Simulation summary

HISS run on Sn4NiPd2 in R-3m, +4.5% uniaxial strain along [1-100] finished: cell volume per atom = 20.0 Å³ per atom
PET-OMAD-S (machine-learned potential) run on wurtzite-stannite ZnCu2GeS4 in Pmn2_1 finished: cell volume per atom = 18.2 Å³ per atom
SevenNet-0 (machine-learned potential) run on Ga3Ti2 in Cmcm finished: cell volume per atom = 16.3 Å³ per atom; vs expt.: Ga3Ti2 (P4/m): volume = 15.84 Å³/atom (diffraction)
r2SCAN run on GaAu3Ba in I4mm finished: cell volume per atom = 23.6 Å³ per atom
SevenNet-l3i5 (machine-learned potential) run on CdCo6Mn5 in Cmmm finished: cell volume per atom = 12.5 Å³ per atom
SevenNet-0 (machine-learned potential) run on Li2SnGeS4 in Cm (remark: doubtful: it relaxed to a cell whose proportions differ from the given one's by over 8%) finished: cell volume per atom = 22.2 Å³ per atom
MACE-MPA-0 (machine-learned potential) run on AlIr6Zr in P4/mmm finished: cell volume per atom = 15.2 Å³ per atom
r2SCAN run on CoFeAs in P4/nmm finished: cell volume per atom = 12.6 Å³ per atom